DFT-PBE run on L11 PtPd (R-3m) finished: near-Fermi-level density of states (DOS, window half-width ≈ 0.2 eV) = 1.932 states/eV per atom, ⟨vF⟩ = 3.325 10⁵ m/s
DFT-PBE run on CoNi4Cu5 (P-6m2), +3% biaxial strain in the (0001) plane finished: net magnetization = 0.19 Bohr magnetons per atom
PW91 run on Ge2Al2Te5 (P-3m1), +2.4% isotropic strain within the (0001) plane finished: theoretical VBM–CBM gap = 0.00 eV
DFT-PBE run on Si2GeO6 (C2), +1.2% isotropic strain within the (001) plane (remark: doubtful) finished: directional harmonic mean hole mass ⟨1/mh*⟩⁻¹ = 3.247 m₀
DFT-PBEsol run on CuMnV2S7 (C2) finished: length of lattice vector a = 6.967 angstrom, unit-cell parameter b = 10.21 angstrom, unit-cell edge length c = 6.058 angstrom, ρ = 3.460 g cm⁻³, ⟨dNN⟩ = 2.224 angstrom, conventional unit cell angle β = 97.80 degrees
DFT-PBE run on Na2Li2TeSe (R3m) finished: heat of formation = -1.01 eV per atom
GW (G0W0@PBEsol) run on SnSi5C6 (R3), under uniaxial strain of -2.25% in the [1-100] direction finished: theoretical VBM–CBM gap = 2.93 eV
DFT-PBEsol run on HfSiO4 (Cmmm), +1.5% shear strain between [010] and [100] finished: minimum optical phonon frequency ω_min at the Γ point (imaginary modes negative) = 142.7 cm-1, relative permittivity εr (electronic contribution, averaged over directions) = 4.321 [experimental value: unstrained HfSiO4 (phase not stated): electronic permittivity = 3.8]
DFT-PBEsol run on SbFeO3 (P4mm) (remark: not the ground state) finished: maximum local spin moment = 3.817 μ_B
HSE03 run on zinc-blende SnC (F-43m) finished: theoretical VBM–CBM gap = 1.38 eV
r2SCAN+D3(BJ) run on HfZr3S8 (P-4m2) finished: cell volume per atom = 20.4 Å^3/atom
DFT-PBE run on Mg7Ta (Fm-3m), under uniaxial strain of +1% in the [001] direction finished: cell volume per atom = 21.1 Å^3/atom
DFT-PBEsol run on NiFe (R-3m), under uniaxial strain of -2% in the [11-20] direction finished: net magnetization = 1.52 Bohr magnetons per atom [experimental value: unstrained Fe0.5Ni0.5 (alloy, Fm-3m): saturation moment per atom = 1.65 μB (magnetisation)]
GW (G0W0@PBE) run on zinc-blende BP (F-43m) finished: theoretical VBM–CBM gap = 1.92 eV [experimental value: band gap = 2.1 eV]
hybrid DFT (HSE06) run on ZnSnAs2 (P-4m2) finished: theoretical VBM–CBM gap = 0.19 eV [experimental value: ZnSnAs2 (I-42d): band gap = 0.7 eV]
DFT-PBE run on ZrSiO4 (C2) finished: directional harmonic mean hole mass ⟨1/mh*⟩⁻¹ = 1.587 m₀
SevenNet-l3i5 (machine-learned potential) run on Pb2ZrNbO6 (P4mm) finished: heat of formation = -2.15 eV per atom
DFT (r2SCAN) run on BaSrHfTiO6 (P4/nmm), -2.25% isotropic strain within the (001) plane finished: cell volume per atom = 12.9 Å^3/atom
DFT-PBEsol run on BaSrHfSnO6 (P4/nmm) finished: ρ = 7.382 g cm⁻³, ⟨dNN⟩ = 2.218 angstrom, length of lattice vector a = 5.830 angstrom, unit-cell edge length c = 8.183 angstrom, mean distance between the tin site and the 6 closest atoms = 2.052 angstrom
DFT-PBEsol run on β-Cu2P2O7, -0.5% isotropic strain within the (100) plane (remark: not the ground state) finished: cell volume per atom = 11.0 Å^3/atom [experimental value: unstrained Cu2P2O7 (C2/m): volume = 10.91 Å³/atom (diffraction)]
rev-vdW-DF2 run on Sn3S4Se2 (P3m1) finished: average electron effective mass = 0.35 m₀
DFT-PBEsol run on LaLuAl2O6 (I-42m) (remark: without LO-TO splitting) finished: maximum zone-center phonon frequency (no LO-TO splitting) = 758 cm-1
DFT-PBE run on ordered In0.5Al0.5N (P3m1), [0001] axis strained by +2%, remaining dimensions unchanged finished: elastic strain energy = 4.975 meV atom⁻¹, uniaxial stress σ (positive in tension) = 6.145 GPa
DFT-PBEsol run on ordered Mg0.4Zn0.6O (I-4m2), under uniaxial strain of +0.75% in the [001] direction finished: theoretical lowest direct bandgap = 1.319 eV [experimental value: Mg0.4Zn0.6O (alloy, wurtzite, P63mc): optical gap = 4.35 eV (film, 298 K, approximate, excitonic absorption edge, barrier layers, optical transmittance)]